DFT results

crystal & symmetry & system & method & remark & static εr & observed \\
\hline
RbSiH3 & P21/m & - & N12 & - & 7.0 & - \\
Na3TaSe2S2 & Fmm2 & - & DFT (r2SCAN) & - & 5.9 & - \\
In2S3 & R-3 & - & DFT (r2SCAN) & doubtful & 18.0 & In2S3 (β, I41/amd): static permittivity 13.5 (300 K, n-type) \\
Mg3V2O8 & R-3m & - & DFT (r2SCAN) & - & 8.7 & Mg3V2O8 (Cmce): static permittivity 9.4 (ceramic, microwave frequency) \\
ScAl3N4 & Pm & - & DFT (r2SCAN) & - & 9.7 & Al0.75Sc0.25N (wurtzite, P63mc): static permittivity 12.5 (film, along c, impedance spectroscopy) \\
CaV2O6 & C2/m & - & DFT (PBEsol) & - & 11.1 & static permittivity 10.2 (ceramic, microwave frequency) \\
Li2SrTiO4 & I-42m & - & DFT (PBEsol) & - & 9.9 & - \\
ScTaO4 & P2/c & on the lattice of ScBiO4 & DFT (PBEsol) & - & 39.8 & - \\
Sr2Ca4P3At3 & C2/m & - & DFT (r2SCAN) & - & 11.9 & - \\
Mg2SeTe & P3m1 & - & DFT (PBEsol) & - & 7.9 & - \\
LaGaIn2O6 & R-3 & - & DFT (PBEsol) & - & 14.8 & - \\
NaLaRuH6 & F-43m & - & DFT (PBEsol) & - & 12.2 & - \\
Cs2SrCd2S4 & C2/m & - & DFT (r2SCAN) & - & 9.6 & - \\
LiC2HO2 & P-1 & +3% [100] uniaxial strain & DFT (r2SCAN) & - & 4.4 & - \\
K2CuAuO4 & Amm2 & - & DFT (PBEsol) & doubtful & 6.7 & - \\
wolframite-type GaTaO4 & P2/c & - & DFT (PBEsol) & - & 22.5 & - \\
RbK2ScCl6 & R-3 & +0.5% [11-20] uniaxial strain & DFT (r2SCAN) & - & 5.6 & - \\
K2CaZnSTe2 & Cm & - & DFT (r2SCAN) & - & 8.7 & - \\
RbKLi2Se2 & P4mm & under biaxial strain of -1.5% in the (110) plane & DFT (PBEsol) & - & 8.2 & - \\
SrPtH4 & Immm & - & r2SCAN+D3(BJ) & - & 11.0 & - \\
KAuSe2 & P4/mbm & - & DFT (r2SCAN) & - & 10.0 & - \\
α-Si3N4 & P31c & +4.5% biaxial strain in the (11-20) plane & DFT (PBEsol) & - & 8.7 & unstrained Si3N4 (α, P31c): static permittivity 7.68 (CVD, at 35 GHz, density 3.15 g/cm3) \\
Sn2TaNbO7 & Cm & +3% [001] uniaxial strain & DFT (PBEsol) & - & 33.0 & - \\
CuGaC4N4 & P-43m & -0.75% uniaxial strain along [111] & DFT (PBEsol) & - & 3.4 & - \\